DFT results

Calculations on theta-aluminum(III) oxide with GGA-PBE yield a cell length a of 11.97 angstrom, a unit-cell edge length b of 2.950 angstrom, a lattice parameter c of 5.689 angstrom, a density of 3.475 g cm⁻³, a mean NN distance of 1.810 angstrom and a cell angle beta (conventional cell) of 104.0 °. Measurements on it find a = 11.795, b = 2.91, c = 5.621 Å (powder, diffraction structure refinement, on the paper's own axes) and a density of 3.6 g/cm³ (θ, approximate value). With GGA-PBEsol, we obtain for a film with its surfaces parallel to the (001) planes of InSc2N3 (~10 Å slab cut parallel to {110} of the cubic parent structure, with Ga occupying the outermost Sc sites) a mean NN distance of 2.101 angstrom, a vertical distance between the top and bottom atoms of 7.755 angstrom and a substituent–host NN distance in the slab of 2.048 angstrom. Calculations on a neutral C vacancy defect (next to 2 C) in carborundum in Amm2, No. 38 (+3% biaxial strain in the (001) plane (ordered crystal's axes), 32-atom supercell, Si-rich conditions) with GGA-PBEsol yield an energy of formation of 1.89 eV. Calculations on the (110) surface of TaVRu2 in P4/mmm (10.3 Å film) with GGA-PBEsol yield a DOS within ~0.2 eV of EF of 1.062 states/eV per atom.